Calculated properties

We ran PBE on Co6 Ni17 Zr6 [Fm-3m] and found that its maximum atom-resolved spin moment is 1.150 Bohr magnetons.
Measurements on Sr2NiWO6 (I4/m) find an ordered moment of 1.9 μB (for Ni, give or take 0.2, at 1.5 K, by neutron diffraction, on a powder). We ran r2SCAN on Sr2NiWO6 [Fm-3m] (on the lattice of Ba2NiWO6) and found that its maximum atom-resolved spin moment is 1.707 Bohr magnetons.